Simulation summary

- B1 AgCl: PBEsol lattice parameter a 5.445 Å, density 5.898 g/cm³, avg. NN distance rNN 2.722 Å, average bond length from Cl to its 6 closest atoms 2.722 Å [experiment: a = 5.547 Å (sodium chloride structure), density 5.56 g/cm³ (face centered cubic)]
- tetragonal LaNbO₄: TM mean atomic volume 14.0 Å^3/atom [experiment: LaNbO4 (C2/c): volume 13.85 Å³/atom (diffraction)]